Task: estimate the r2SCAN and r2SCAN+rVV10 result for SiOF2 [Pbcm].
Answer: clamped-ion dielectric permittivity ε(∞) 1.98, ionic dielectric constant ε_ion 1.34, refractive index n 1.41, birefringence magnitude 0.057, sub-gap reflectivity R 0.029 and electronic part of the polarisability (α_el) 3.05 Å³ per formula unit

Q: What does r2SCAN and HSE06 give for AgS₂O₇ [P1̄, no. 2]?
A: The clamped-ion dielectric permittivity ε(∞) is 3.30, the ionic dielectric constant ε_ion is 4.01, the refractive index n is 1.82, the birefringence magnitude is 0.494, the sub-gap reflectivity R is 0.084 and the electronic part of the polarisability (α_el) is 15.8 Å³ per formula unit.

Q: What does HSE06 give for Bi2WO6 [Aea2]?
A: The clamped-ion dielectric permittivity ε(∞) is 5.35, the refractive index n is 2.31, the birefringence magnitude is 0.044, the sub-gap reflectivity R is 0.157 and the electronic part of the polarisability (α_el) is 17.7 Å³ per formula unit.

Q: What does r2SCAN give for BiInV₂O₈ [P3̄m1, no. 164] (remark: has imaginary modes)?
A: The clamped-ion dielectric permittivity ε(∞) is 4.17, the refractive index n is 2.04, the birefringence magnitude is 0.172, the sub-gap reflectivity R is 0.117, the electronic part of the polarisability (α_el) is 22.2 Å³ per formula unit and the ω_LO,max is 1007 cm^-1.

Q: What does r2SCAN give for KCu₂VS₄ [Ama2, no. 40]?
A: The clamped-ion dielectric permittivity ε(∞) is 5.59, the ionic dielectric constant ε_ion is 4.90, the refractive index n is 2.36, the birefringence magnitude is 0.294, the sub-gap reflectivity R is 0.164 and the electronic part of the polarisability (α_el) is 25.6 Å³ per formula unit.

Task: estimate the r2SCAN result for AgGaGeS₄ [I4̄, no. 82].
Answer: clamped-ion dielectric permittivity ε(∞) 5.75, ionic dielectric constant ε_ion 2.80, refractive index n 2.40, birefringence magnitude 0.001, sub-gap reflectivity R 0.169 and electronic part of the polarisability (α_el) 23.3 Å³ per formula unit

Task: estimate the HSE06 result for CuMg₅O₆ [C2/m, no. 12].
Answer: clamped-ion dielectric permittivity ε(∞) 3.33, refractive index n 1.83, birefringence magnitude 0.066, sub-gap reflectivity R 0.085 and electronic part of the polarisability (α_el) 11.7 Å³ per formula unit

Q: What does HSE06 give for W₂MoTe₂Se₄ [P3m1, no. 156]?
A: The clamped-ion dielectric permittivity ε(∞) is 12.2, the refractive index n is 3.49, the birefringence magnitude is 1.528, the sub-gap reflectivity R is 0.308 and the electronic part of the polarisability (α_el) is 38.8 Å³ per formula unit.

Q: What does HSE06 give for Na₂CuP₄O₁₂ [C2/c, no. 15]?
A: The clamped-ion dielectric permittivity ε(∞) is 2.40, the refractive index n is 1.55, the birefringence magnitude is 0.040, the sub-gap reflectivity R is 0.046 and the electronic part of the polarisability (α_el) is 18.4 Å³ per formula unit.

Q: What does HSE06 give for PtSeS [C2/m, no. 12]?
A: The clamped-ion dielectric permittivity ε(∞) is 11.8, the refractive index n is 3.44, the birefringence magnitude is 1.196, the sub-gap reflectivity R is 0.302 and the electronic part of the polarisability (α_el) is 12.0 Å³ per formula unit.

Q: What does r2SCAN and r2SCAN+rVV10 give for Sb4Se3S3 [Pmc21]?
A: The clamped-ion dielectric permittivity ε(∞) is 13.5, the ionic dielectric constant ε_ion is 66.7, the refractive index n is 3.68, the birefringence magnitude is 1.066, the sub-gap reflectivity R is 0.328 and the electronic part of the polarisability (α_el) is 49.9 Å³ per formula unit.

Task: estimate the HSE06 result for r-BN.
Answer: clamped-ion dielectric permittivity ε(∞) 3.80, refractive index n 1.95, birefringence magnitude 0.479, sub-gap reflectivity R 0.103 and electronic part of the polarisability (α_el) 2.03 Å³ per formula unit
In the lab, BN (cubic, F-43m) shows an electronic permittivity of 4.5 (300 K) and a refractive index of 2.12. In the lab, BN (hexagonal layered (hBN), P63/mmc) shows a size of the birefringence of 0.9 (single crystal, at 250 nm, optically negative, imaging spectroscopic ellipsometry).

Task: estimate the r2SCAN and r2SCAN+rVV10 result for Ba₂ZnSbAs [P2₁/m, no. 11].
Answer: clamped-ion dielectric permittivity ε(∞) 9.73, ionic dielectric constant ε_ion 9.03, refractive index n 3.12, birefringence magnitude 0.734, sub-gap reflectivity R 0.265 and electronic part of the polarisability (α_el) 30.7 Å³ per formula unit

Q: What does r2SCAN and HSE06 give for GdCuO₃ [Pnma, no. 62]?
A: The clamped-ion dielectric permittivity ε(∞) is 6.33, the ionic dielectric constant ε_ion is 7.98, the refractive index n is 2.52, the birefringence magnitude is 0.431, the sub-gap reflectivity R is 0.186 and the electronic part of the polarisability (α_el) is 8.87 Å³ per formula unit.

Task: estimate the HSE06 result for Ca₃Si₂O₇ [Ima2, no. 46].
Answer: clamped-ion dielectric permittivity ε(∞) 2.71, refractive index n 1.65, birefringence magnitude 0.004, sub-gap reflectivity R 0.060 and electronic part of the polarisability (α_el) 13.8 Å³ per formula unit
As measured, it has a refractive index of 1.648 (kilchoanite, at 589 nm, middle principal value). As measured, Ca3Si2O7 (rankinite, P21/c) has a size of the birefringence of 0.009 (single crystal, at 589 nm).

Task: estimate the HSE06 result for CaP6N12H4 [Cmce].
Answer: clamped-ion dielectric permittivity ε(∞) 3.59, refractive index n 1.89, birefringence magnitude 0.069, sub-gap reflectivity R 0.095 and electronic part of the polarisability (α_el) 26.1 Å³ per formula unit

Task: estimate the HSE06 result for Ba₂NdAlO₅ [P2₁, no. 4].
Answer: clamped-ion dielectric permittivity ε(∞) 3.53, refractive index n 1.88, birefringence magnitude 0.049, sub-gap reflectivity R 0.093 and electronic part of the polarisability (α_el) 16.5 Å³ per formula unit

Q: What does r2SCAN+U and HSE06 give for MnB2O4 [C2/c]?
A: The clamped-ion dielectric permittivity ε(∞) is 3.19, the ionic dielectric constant ε_ion is 7.24, the refractive index n is 1.79, the birefringence magnitude is 0.027, the sub-gap reflectivity R is 0.080 and the electronic part of the polarisability (α_el) is 5.95 Å³ per formula unit.

Q: What does r2SCAN and r2SCAN+rVV10 give for RbI₃ [Pnma, no. 62]?
A: The clamped-ion dielectric permittivity ε(∞) is 4.52, the ionic dielectric constant ε_ion is 3.56, the refractive index n is 2.13, the birefringence magnitude is 0.634, the sub-gap reflectivity R is 0.130 and the electronic part of the polarisability (α_el) is 22.1 Å³ per formula unit.

Q: What does HSE06 give for AgNbTeO6 [P-31c]?
A: The clamped-ion dielectric permittivity ε(∞) is 4.16, the refractive index n is 2.04, the birefringence magnitude is 0.320, the sub-gap reflectivity R is 0.117 and the electronic part of the polarisability (α_el) is 15.1 Å³ per formula unit.

Task: estimate the HSE06 result for Ge7F16 [Cc].
Answer: clamped-ion dielectric permittivity ε(∞) 2.76, refractive index n 1.66, birefringence magnitude 0.049, sub-gap reflectivity R 0.062 and electronic part of the polarisability (α_el) 29.1 Å³ per formula unit

Q: What does HSE06 give for ScTaO₄ [Pnc2, no. 30]?
A: The clamped-ion dielectric permittivity ε(∞) is 4.38, the refractive index n is 2.09, the birefringence magnitude is 0.067, the sub-gap reflectivity R is 0.125 and the electronic part of the polarisability (α_el) is 8.84 Å³ per formula unit.

Q: What does HSE06 give for ThNI [P4/nmm, no. 129]?
A: The clamped-ion dielectric permittivity ε(∞) is 5.52, the refractive index n is 2.35, the birefringence magnitude is 0.247, the sub-gap reflectivity R is 0.162 and the electronic part of the polarisability (α_el) is 11.2 Å³ per formula unit.

Q: What does r2SCAN and HSE06 give for Cs₄IrO₄ [C2/m, no. 12]?
A: The clamped-ion dielectric permittivity ε(∞) is 3.54, the ionic dielectric constant ε_ion is 6.27, the refractive index n is 1.88, the birefringence magnitude is 0.219, the sub-gap reflectivity R is 0.094 and the electronic part of the polarisability (α_el) is 24.5 Å³ per formula unit.

Task: estimate the HSE06 result for CaZn₂Ti₂O₇ [Imm2, no. 44].
Answer: clamped-ion dielectric permittivity ε(∞) 4.14, refractive index n 2.03, birefringence magnitude 0.142, sub-gap reflectivity R 0.116 and electronic part of the polarisability (α_el) 17.2 Å³ per formula unit

Task: estimate the HSE06 result for CrPuO3 [Pnma].
Answer: clamped-ion dielectric permittivity ε(∞) 5.39, refractive index n 2.32, birefringence magnitude 0.052, sub-gap reflectivity R 0.158 and electronic part of the polarisability (α_el) 8.13 Å³ per formula unit

Q: What does r2SCAN give for BaSrY₄O₈ [Pmc2₁, no. 26]?
A: The clamped-ion dielectric permittivity ε(∞) is 3.93, the ionic dielectric constant ε_ion is 15.0, the refractive index n is 1.98, the birefringence magnitude is 0.038, the sub-gap reflectivity R is 0.108 and the electronic part of the polarisability (α_el) is 25.0 Å³ per formula unit.

Q: What does r2SCAN give for antiferrodistortive SrTiO₃ (remark: has imaginary modes)?
A: The clamped-ion dielectric permittivity ε(∞) is 5.65, the refractive index n is 2.38, the birefringence magnitude is 0.003, the sub-gap reflectivity R is 0.166, the electronic part of the polarisability (α_el) is 8.64 Å³ per formula unit and the ω_LO,max is 767 cm^-1.
Experiment gives SrTiO3 (Pm-3m) an electronic permittivity of 6.2 (square of refractive index). Experiment gives SrTiO3 (phase not stated) a refractive index of 2.38 (4.2 to 300 K) and a size of the birefringence of 0.001 (single crystal, 99% 18O-substituted, ferroelectric, approximate low-temperature maximum, zero field, rotating analyzer).

Task: estimate the HSE06 result for FeCl₂ [C2/m, no. 12].
Answer: clamped-ion dielectric permittivity ε(∞) 3.34, refractive index n 1.83, birefringence magnitude 0.197, sub-gap reflectivity R 0.086 and electronic part of the polarisability (α_el) 6.79 Å³ per formula unit
In the lab, FeCl2 (lawrencite, R-3m) shows a refractive index of 1.57 (at 589 nm).

Task: estimate the HSE06 result for Na₃Gd(CO₃)₃ [Ama2, no. 40].
Answer: clamped-ion dielectric permittivity ε(∞) 2.46, refractive index n 1.57, birefringence magnitude 0.045, sub-gap reflectivity R 0.049 and electronic part of the polarisability (α_el) 15.0 Å³ per formula unit

Task: estimate the r2SCAN result for RhPSe [P2₁3, no. 198].
Answer: clamped-ion dielectric permittivity ε(∞) 17.4, ionic dielectric constant ε_ion 3.13, refractive index n 4.17, birefringence magnitude 0.000, sub-gap reflectivity R 0.376 and electronic part of the polarisability (α_el) 9.98 Å³ per formula unit

Task: estimate the HSE06 result for CaMg₅Se₆ [C2/m, no. 12].
Answer: clamped-ion dielectric permittivity ε(∞) 5.77, refractive index n 2.40, birefringence magnitude 0.002, sub-gap reflectivity R 0.170 and electronic part of the polarisability (α_el) 37.7 Å³ per formula unit